First-principles data

| compound | symmetry | system | measured | functional | remark | result |
|---|---|---|---|---|---|---|
| MoWNbSi$_6$ | Fmm2 | ε$_{biax}$ = +1.6% in the (001) plane | - | DFT (PBEsol) | - | longest distance from Si to its first shell of neighbours 2.696 Å; strain normal to the (001) plane -0.541 % |
| GaVS4 | Cmmm | at 2.5 GPa | - | DFT (PBEsol) | - | volume 18.0 Å³/atom |
| Al$_3$InSc$_2$N$_6$ | Amm2 | ε$_{biax}$ = +1% in the (001) plane | - | DFT (PBE) | - | energy relative to the unstrained cell 1.832 meV/atom; mean in-plane stress, positive in tension 3.148 GPa |
| PbAu2ZrSe4 | Imm2 | - | - | MS2 | - | density of states within about 0.2 eV of the Fermi level 0.188 states/eV per atom |
| rock-salt KF | - | biaxially strained by +2.4% in the (001) plane, cell otherwise fixed | unstrained KF (Fm-3m): highest zone-centre phonon 185.8 cm⁻¹ | DFT (r2SCAN) | without LO-TO splitting | highest zone-center phonon 200 cm-1 |
| HfTa2Si6 | C222 | +1.6% biaxial strain in the (010) plane | - | PET-OMat-S (machine-learned potential) | - | volume 15.6 Å³/atom |
| GeSn$_2$ | I$\bar{4}$m2 | - | - | DFT-LDA | doubtful | density of states within about 0.2 eV of the Fermi level 0.039 states/eV per atom |
| CdZnSe2 | R3m | - | - | DFT (PBEsol) | - | lowest optical phonon at the zone centre (negative if imaginary) 40.73 cm⁻¹ |
| ordered Ga$_{0.25}$Al$_{0.75}$As$_{0.75}$Sb$_{0.25}$ | Pmm2 | - | - | MACE-MPA-0 (machine-learned potential) | - | shear modulus (Hill average) 29.96 GPa; Young's modulus (Hill average) 78.18 GPa; Poisson's ratio (Hill average) 0.305; Vickers hardness (empirical estimate) 4.524 GPa; longitudinal speed of sound in a polycrystal 5.075 km/s; transverse speed of sound in a polycrystal 2.689 km/s |
| ordered K$_{0.5}$Na$_{0.5}$TaS$_3$ | P4/mmm | at p = 8 GPa | - | r2SCAN+D3(BJ) | - | calculated band gap 0.00 eV |
| ordered GeS$_{0.5}$Se$_{0.25}$Te$_{0.25}$ | I$\bar{4}$m2 | at p = 4 GPa | - | DFT (PBE) | - | change in volume -5.999 % |
| Al$_3$PAs$_2$ | I$\bar{4}$m2 | - | - | hybrid DFT (HSE06) | - | calculated smallest direct gap 2.554 eV |
| TiVGa5 | Pmc21 | -1% biaxial strain in the (010) plane | - | DFT (r2SCAN) | - | calculated band gap 0.00 eV |
| ordered Ba$_{0.8}$Sr$_{0.2}$SnO$_3$ | P4/mmm | - | - | MACE-MPA-0 (machine-learned potential) | - | volume 14.5 Å³/atom |
| PtSnS$_4$ | P2/m | - | - | GW (G0W0@PBE) | - | calculated band gap 1.52 eV |
| CdMnTe2 | C2/m | - | - | MACE-MPA-0 (machine-learned potential) | - | volume 26.7 Å³/atom |
| NaLiTaNbS6 | R3 | - | - | DFT (PBE) | - | density 3.961 g/cm³; mean distance to the nearest neighbour 2.387 Å; lattice constant a 6.520 Å; lattice constant c 16.95 Å; mean distance from the S site to its first shell of neighbours 2.568 Å |
| SnTe$_2$ | - | atomically thin sheet | - | DFT (r2SCAN) | doubtful: the gap is so narrow that the bands may be crossed or inverted | calculated smallest direct gap 0.474 eV |
| Bi$_2$ScLiO$_7$ | C2 | - | - | hybrid DFT (HSE06) | - | calculated band gap 1.93 eV |
| ordered W$_{0.8}$Mo$_{0.2}$N | P$\bar{6}$m2 | ε$_{biax}$ = +2% in the (0001) plane | - | DFT (PBEsol) | - | density of states within about 0.2 eV of the Fermi level 0.556 states/eV per atom; energy relative to the unstrained cell 16.23 meV/atom; mean in-plane stress, positive in tension 13.18 GPa |
| CdZn2S3 | P3m1 | -1.6% biaxial strain in the (0001) plane | - | HSE06@PBE | - | calculated band gap 2.46 eV |
| PbSnSTe | R3m | at p = 4.5 GPa | - | HSE06@PBE | doubtful: the gap is so narrow that the bands may be crossed or inverted | calculated smallest direct gap 0.031 eV |
| Cr$_2$VLi$_6$F$_{18}$ | P$\bar{3}$m1 | - | - | PBE+U | - | volume 10.9 Å³/atom |
| Sr2MnS4 | I4/mmm | +2.4% biaxial strain in the (001) plane | - | WC | - | magnetic moment 0.48 μB/atom |
| Cd4SeTe3 | Cm | -2.4% biaxial strain in the (100) plane | - | PW91 | - | electron effective mass 0.06 m_e |
| YSc2N3 | P-3m1 | -1.6% uniaxial strain along [1-100] | - | DFT (PBEsol) | - | volume 12.1 Å³/atom |
| Ge2GaSbTe5 | R3m | - | - | DFT-LDA | doubtful | density of states within about 0.2 eV of the Fermi level 0.363 states/eV per atom |
| Al$_2$ScBN$_4$ | P3m1 | - | - | DFT (PBE) | - | volume 10.5 Å³/atom |
| ordered W$_{0.75}$Mo$_{0.25}$ | P2/m | +1.5% uniaxial strain parallel to [100] | - | DFT (PBEsol) | doubtful | energy relative to the unstrained cell 3.726 meV/atom |
| Au$_2$NiO$_4$ | I4$_1$/a | ε$_{biax}$ = +0.5% in the (001) plane | - | DFT (PBE) | - | lattice constant a 5.578 Å; lattice constant c 11.08 Å; density 9.949 g/cm³; mean distance to the nearest neighbour 1.937 Å; shortest distance from O to its first shell of neighbours 1.885 Å; longest distance from O to its first shell of neighbours 2.079 Å |
| ordered Sn$_{0.5}$Ge$_{0.5}$O$_2$ | Cmmm | +3% uniaxial strain parallel to [001] | - | HSE06@PBE | - | calculated band gap 2.15 eV |
| wurtzite MgS | P6$_3$mc | wurtzite starting geometry | - | DFT (PBE) | - | calculated band gap 3.47 eV |